Simulation summary

According to PET-OMat-S (machine-learned potential), tantalum niobium carbide (Ta2Nb5C7) (C2/m) (C2/m ordering, 38% unlike pairs) has a volume of 11.4 Å³/atom.
At the PBE+D3(BJ) level, SnSeS (P1) (-0.5% (001) biaxial strain) (remark: doubtful) shows an electron effective mass of 0.33 m_e.
At the r2SCAN meta-GGA level, Hg3SeTe2 (C222) shows a density of states within about 0.2 eV of the Fermi level of 0.026 states/eV per atom.
According to DFT (PBE), wurtzite InP (P63mc) has a volume of 26.4 Å³/atom. Measurements on InP (F-43m) find a volume of 25.03 Å³/atom (diffraction).
At the PET-OMAD-S (machine-learned potential) level, wurtzite SiGe (P63mc) (+1.2% biaxial strain in the (11-20) plane) shows an energy relative to the unstrained cell of 3.288 meV/atom and a mean in-plane stress, positive in tension of 2.001 GPa.
At the DFT (PBEsol) level, GeSiCSn (P3m1) (+3.6% uniaxial deformation along [0001]) shows a volume of 18.8 Å³/atom.
At the PBE+D3(BJ) level, Mo4SSe4Te3 (P3m1) (+3% (0001) biaxial strain) (remark: without LO-TO splitting) shows a highest zone-center phonon of 382 cm-1.
At the r2SCAN meta-GGA level, sodium bismuth oxide (NaBiO2) (C2/m) (remark: doubtful: it includes the strain energy of another functional's geometry) shows an energy relative to the P4mm structure of -37.37 meV/atom.
At the HSE06 hybrid DFT level, Mo2Se3Te (P3m1) shows a calculated smallest direct gap of 1.530 eV. As measured, Mo2Se3Te (alloy, P63/mmc) has an optical gap of 1.42 eV (1 layer, photoluminescence peak).
According to SevenNet-l3i5 (machine-learned potential), Ga5P4As (Imm2) has a shear modulus (Hill average) of 37.16 GPa, a Young's modulus (Hill average) of 94.67 GPa, a Poisson's ratio (Hill average) of 0.274, a Vickers hardness (empirical estimate) of 5.611 GPa, a longitudinal speed of sound in a polycrystal of 5.291 km/s and a transverse speed of sound in a polycrystal of 2.953 km/s.
According to PET-OMAD-S (machine-learned potential), Ag3Cl2Br (I4/mmm) has a volume of 21.1 Å³/atom.
According to rev-vdW-DF2, Fe3SSe2 (P4/nmm) has a lattice constant a of 3.626 Å, a lattice constant c of 15.85 Å, a density of 5.699 g/cm³ and a mean distance to the nearest neighbour of 2.229 Å.
At the DFT (PBE) level, the Mn-Fe-Pb compound MnFePb4 (I422) (remark: doubtful: it includes the strain energy of another functional's geometry) shows a formation energy of 0.28 eV/atom.
According to r2SCAN meta-GGA, zirconium niobium nitride (ZrNbN2) (Amm2) has a volume of 11.3 Å³/atom.
According to DFT (PBEsol), ZrSi3C2Ge2 (P3m1) (under an applied pressure of 5 GPa) has a volume of 14.2 Å³/atom.
According to r2SCAN meta-GGA, Ge4Si3C3 (R3m) has a density of states within about 0.2 eV of the Fermi level of 0.233 states/eV per atom.
At the PET-OMat-S (machine-learned potential) level, ordered Sc0.6In0.4N (I4/mmm) (-2% (001) biaxial strain) shows a lowest optical phonon at the zone centre (negative if imaginary) of 101.6 cm⁻¹.
According to rev-vdW-DF2, hafnium titanium niobium nitride (HfTiNbN3) (I4mm) has a density of states within about 0.2 eV of the Fermi level of 0.357 states/eV per atom.
At the GW (G₀W₀@PBE) level, LiInNCl (R3m) shows a calculated band gap of 1.84 eV.
At the SevenNet-0 (machine-learned potential) level, PbSi5C3Ge3 (P3m1) (remark: doubtful: it relaxed to a cell whose proportions differ from the given one's by over 8%) shows a volume of 16.8 Å³/atom.
At the DFT (PBE) level, TiSnAs2Se2 (Imm2) (lattice parameters set to TiSnAs2Te2 values) shows a mean distance to the nearest neighbour of 2.591 Å and a mean distance from the Se site to its first shell of neighbours of 3.199 Å.
At the r2SCAN meta-GGA level, ZnCdSSe (Pm) (+1% uniaxial deformation along [010]) shows an electron effective mass of 0.14 m_e.
According to HSE06@PBE, ordered Ge0.5Si0.5O2 (I4_1md) has a calculated smallest direct gap of 4.991 eV.
According to r2SCAN meta-GGA, CaHgOS (P6_3mc) has an electron effective mass of 0.22 m_e.
According to DFT (PBEsol), ordered Ga0.75Al0.25N (P-43m) (+0.8% (001) biaxial strain) has an energy relative to the unstrained cell of 1.090 meV/atom and a mean in-plane stress, positive in tension of 2.028 GPa.
At the MACE-MPA-0 (machine-learned potential) level, the Pd-Ni compound PdNi3 (C2/m) (+2.4% strain along [001], no Poisson relaxation) shows an energy relative to the unstrained cell of 5.301 meV/atom and a uniaxial stress, positive in tension of 5.731 GPa.
According to DFT-LDA, Hg4Cr2As3I3 (Pm) (-0.75% (100) biaxial strain) has a magnetic moment of 0.66 μB/atom.
According to DFT-LDA, ordered AgCl0.5Br0.5 (R-3m) has a shear modulus (Hill average) of 10.62 GPa, a Young's modulus (Hill average) of 30.25 GPa, an elastic constant C11 of 81.01 GPa, an elastic constant C12 of 57.52 GPa and an elastic constant C13 of 61.54 GPa.
According to DFT (PBEsol), GaBi (R-3m) (remark: doubtful) has an energy relative to the CsCl type structure of 49.80 meV/atom.
According to GW (G₀W₀@PBEsol), lead titanium oxide (Pm-3m) (lattice parameters set to PbHfO3 values) has a calculated band gap of 2.63 eV.
According to HSE03, NaCuH2S2 (C2) has a calculated band gap of 3.61 eV.
At the DFT (PBE) level, lead hafnium tantalum selenide (PbHfTa2Se8) (Cm) shows a volume of 29.7 Å³/atom.